Computed values

CrPt₄CoP (#123) by r2SCAN => volume per atom 14.6 Å³ per atom
Hf4ZrN4 (I4/m) by HSE06 => theoretical energy band gap 0.00 eV
C₁₂H₄P₂Se₂ (#2), at 6 gigapascals by HSE06+D3 => a-axis lattice constant 3.566 Å, b-axis lattice constant 7.854 Å, length of lattice vector c 16.52 Å, theoretical density 2.702 g/cc, ⟨d_NN⟩ 1.321 Å, minimum first-shell distance around C 1.074 Å
In2Ga4Te3S3 (Cm) by LDA (remark: doubtful: it includes the strain energy of another functional's geometry) => E_f -0.44 eV per atom
NaBiTa₂O₆ (#225) by MACE-MPA-0 (machine-learned potential) => shear modulus (VRH average) 71.84 GPa, Young's modulus E in the Hill approximation 191.6 GPa, elastic stiffness constant C11 358.9 GPa, elastic stiffness constant C12 108.8 GPa, elastic stiffness constant C44 48.70 GPa, Poisson's ratio from the Hill-averaged bulk and shear moduli 0.334
Y4GeBiSe2 (Cmmm) by r2SCAN => theoretical density 6.271 g/cc, ⟨d_NN⟩ 2.913 Å
LiZrRhSn (#216) by HSE06 => volume per atom 16.5 Å³ per atom
C₂₀H₈S₂ (#14), at 3 gigapascals by r2SCAN+D3(BJ) (remark: doubtful: two programs disagree under rVV10) => a-axis lattice constant 9.517 Å; vs expt.: C20H8S2 (P21/c): a = 9.659, b = 4.373 Å (single crystal, 173 K, single-crystal X-ray diffraction, on the paper's own axes)